Computed values

r²SCAN+rVV10 run on spinel ZnCr2S4 (space group Fd-3m) finished: net spin moment = 0.9 μ_B/atom; vs experimental value: saturation moment per atom = 0.8571 μB (single crystal, in a saturating field, 1.5 K, pulsed-field magnetisation)
r2SCAN run on orthorhombic FeMn2Pd3Sb3 (space group #44) finished: net spin moment = 1.4 μ_B/atom
r2SCAN run on orthorhombic BeF4Rb2 (space group #70) finished: net spin moment = 0.0 μ_B/atom
r2SCAN run on tetragonal Cu2LaO8Pd4 (space group #139) (remark: the magnetic order is undecided) finished: net spin moment = 0.1 μ_B/atom